Simulation summary

hafnium silicate (HfSiO4) (space group F-43m), -1.5% isotropic strain within the (001) plane; PBE; V/N: 23.2 Å^3/atom [expt.: unstrained HfSiO4 (I41/amd): volume = 10.73 Å³/atom (diffraction)]
Ta2LuYO8 (space group C2), +1.2% isotropic strain within the (001) plane; PBE; V/N: 12.6 Å^3/atom
ordered Ba0.5Sr0.5Au5 (space group P6/mmm), uniaxial [0001] strain of -0.8%; PET-MAD-S 1.6 (machine-learned potential); V/N: 21.9 Å^3/atom
defect chalcopyrite cadmium thioaluminate, +2% isotropic strain within the (110) plane; revPBE; V/N: 24.7 Å^3/atom [expt.: unstrained CdAl2S4 (I-4): volume = 22.82 Å³/atom (diffraction)]
BaSrTa2O6 (space group P4/mmm), +1.6% uniaxial strain along [100]; PBE; V/N: 13.7 Å^3/atom
ZrHfSrBaO6 (space group R-3m), uniaxial [1-100] strain of +2%; PET-MAD-S 1.6 (machine-learned potential); V/N: 14.5 Å^3/atom
TaMoS2Se2 (space group P3m1), +1.5% biaxial strain in the (0001) plane; rev-vdW-DF2; V/N: 20.6 Å^3/atom
WRu3 (space group P63/mmc); PET-OMat-S (machine-learned potential); V/N: 14.3 Å^3/atom
In2Ba (space group P4/nmm), uniaxial [110] strain of -4.5%; PBE+D3; V/N: 33.2 Å^3/atom
gamma-CuTi (space group P4/nmm), at 1.5 GPa; PBEsol; V/N: 13.7 Å^3/atom [expt.: CuTi (P4/nmm) at ambient pressure: volume = 14.22 Å³/atom (diffraction)]
NbHf2O6 (space group P-3m1); MACE-MPA-0 (machine-learned potential); V/N: 10.8 Å^3/atom
Hg2SeTe (space group R3m); LDA; V/N: 31.0 Å^3/atom
ordered Si0.5Ge0.5 (space group Pmma); GFN1-xTB (tight binding); V/N: 23.1 Å^3/atom
silica (SiO2) (space group P6522); SevenNet-l3i5 (machine-learned potential); V/N: 18.4 Å^3/atom [expt.: SiO2 (P3221): volume = 12.58 Å³/atom (298 K, diffraction)]
scheelite-type calcium molybdate (space group I41/a), -1% isotropic strain within the (001) plane; PBEsol; V/N: 12.6 Å^3/atom [expt.: unstrained CaMoO4 (I41/a): volume = 12.98 Å³/atom (diffraction)]
indium nitride (InN) (space group F-43m); MACE-MPA-0 (machine-learned potential); V/N: 16.2 Å^3/atom [expt.: InN (P63mc): volume = 15.39 Å³/atom (diffraction)]
CuZn4As3 (space group P-6m2); PET-OMat-S (machine-learned potential); V/N: 18.8 Å^3/atom
NiPtCoFe (space group Pmm2), uniaxial [010] strain of +0.8%; PET-OMat-S (machine-learned potential); V/N: 12.4 Å^3/atom
In3AlN4 (space group P3m1); r2SCAN+rVV10; V/N: 14.2 Å^3/atom
strontium stannate (SrSnO3) (space group R-3); MACE-MPA-0 (machine-learned potential); V/N: 15.2 Å^3/atom [expt.: SrSnO3 (Pnma): volume = 13.13 Å³/atom (diffraction)]
TiW3S7Se (space group P3m1); rev-vdW-DF2; V/N: 18.5 Å^3/atom
nickel(II) oxide (NiO) (space group Fm-3m); rVV10 (remark: not the ground state); V/N: 9.6 Å^3/atom [expt.: volume = 9.12 Å³/atom (diffraction)]
PtZrS4 (space group P2/m), -1.5% isotropic strain within the (100) plane; PBE+D3(BJ); V/N: 19.4 Å^3/atom
Ti4CaSrBa2O12 (space group I4/mmm); PET-OMat-S (machine-learned potential); V/N: 12.6 Å^3/atom